First-principles data

With DFT (PBE), we obtain for delafossite CuInO2 ((10-10) biaxial strain, ε = -0.8%) a volume of 14.2 Å3/atom. In experiments on unstrained CuInO2 (R-3m), the volume is 13.60 Å³/atom (diffraction).
With GFN1-xTB (tight binding), we obtain for In3P2As [P3m1, #156] a K_0 of 62 GPa.
With revPBE, we obtain for TaWSe4 [P-6m2, #187] a mean density of states in a window of roughly ±0.2 eV centred on E_F of 0.429 states/eV per atom.
With rev-vdW-DF2, we obtain for PdAuSn8 [C222, #21] (ε_biax = -2.25% in the (001) plane, all other strains zero) a mean density of states in a window of roughly ±0.2 eV centred on E_F of 0.374 states/eV per atom.
With DFT (PBE), we obtain for Sm3Ru4Fe4B6 [Fmmm] a volume of 13.0 Å3/atom.
With DFT (PBE), we obtain for MoIrSi [F-43m] a heat of formation of -0.28 eV atom⁻¹.
Calculations on PtNiGeSi [P21/m, #11] (uniaxial strain ∥ [100]: +2%) with DFT (PBE) yield a lattice parameter a of 5.484 angstrom, a b-axis lattice constant of 3.539 angstrom, a unit-cell edge length c of 6.064 angstrom, a density of 10.00 g/cm³, a ⟨d_NN⟩ of 2.391 angstrom and a distance from germanium to the closest atom in its first coordination shell of 2.385 angstrom.
Calculations on InGa2Sb2As [I-4m2] with PET-OMAD-S (machine-learned potential) yield a wavenumber of the lowest-lying optical phonon at the Brillouin zone centre (negative if imaginary) of 38.49 cm^-1.
Calculations on Ge2Si [C2/m, #12] ((010) biaxial strain, ε = -0.5%) with PET-OMAD-S (machine-learned potential) yield a volume of 21.6 Å3/atom.
With DFT (PBEsol), we obtain for Li4SiGeO6 [Cm, #8] (+2.4% uniaxial deformation along [001], cell otherwise fixed) a conduction-band effective mass of 0.56 mₑ.
Calculations on BaVSe3 [P63/mmc, #194] (non-spin-polarized) with DFT (PBEsol) yield a mean density of states in a window of roughly ±0.2 eV centred on E_F of 0.895 states/eV per atom and an energy difference E − E_FM (reference initialized as FM) of 68.42 meV per V atom.
With HSE06@PBE, we obtain for Hf2S3O [P21, #4] ((100) biaxial strain, ε = -1.6%) a calculated band-gap energy of 2.22 eV.
Calculations on Ca2PbHf3O9 [P4/mmm, #123] (at 4 gigapascals) with DFT (PBE) yield a lattice parameter a of 4.085 angstrom, a unit-cell edge length c of 12.27 angstrom, a density of 7.844 g/cm³, a ⟨d_NN⟩ of 2.201 angstrom and an average distance from the Ca site to its 12 nearest neighbors of 2.867 angstrom.
Calculations on Pb2TiHfO6 [P4/mmm] (at 4 GPa) with LDA+U yield a calculated min. direct gap of 1.960 eV.
Calculations on VNbO4 [P21, #4] with r2SCAN meta-GGA yield a conduction-band effective mass of 2.34 mₑ.
Calculations on ZnCdPbO3 [P4mm, #99] (at 3 gigapascals) with r2SCAN+rVV10 yield a volume of 14.7 Å3/atom.
Calculations on TaNb2AsO10 [Pm, #6] (at 2.5 gigapascals) with DFT (PBE) (remark: doubtful) yield an orientationally averaged effective hole mass (harmonic average) of 7.342 mₑ.
Calculations on InGa3O6 [R3, #146] ((0001) biaxial strain, ε = +1.5%) with HSE06@PBE yield a calculated band-gap energy of 3.80 eV. Measurements on (In0.25Ga0.75)2O3 (alloy) find a band gap of 4.55 eV (PLD film).
Calculations on Rb4Au6S5 [P31m] with DFT (PBEsol) yield a density of 6.269 g/cm³, a ⟨d_NN⟩ of 2.594 angstrom, a lattice parameter a of 9.995 angstrom, a unit-cell edge length c of 5.156 angstrom and a d_avg (Rb site to first-shell neighbours) of 3.729 angstrom.
Calculations on Co4HfNbSi4 [Cmmm, #65] ((010) biaxial strain, ε = +1.6%) with DFT-LDA yield a mean density of states in a window of roughly ±0.2 eV centred on E_F of 0.549 states/eV per atom, a strain energy per atom of 7.689 meV atom⁻¹ and an average in-plane stress (tensile positive) of 5.846 GPa.
Calculations on Ga5AlN6 [P31m, #157] ((0001) biaxial strain, ε = +3%) with HSE06@PBE yield a calculated min. direct gap of 3.115 eV.
Calculations on Na3CuI4 [P-43m] with PW91 (remark: doubtful) yield an orientationally averaged effective hole mass (harmonic average) of 2.507 mₑ.
Calculations on SnTeO4 [Cmmm, #65] with r2SCAN meta-GGA yield a conduction-band effective mass of 0.42 mₑ.
With DFT (PBE), we obtain for L12 MnPt3 [Pm-3m, #221] (AFM, alternating (001) planes) a total magnetic moment per atom of 0.00 Bohr magnetons per atom. In experiments on MnPt3 (Cu3Au type, Pm-3m), the saturation moment per atom is 1.03 μB (77 K).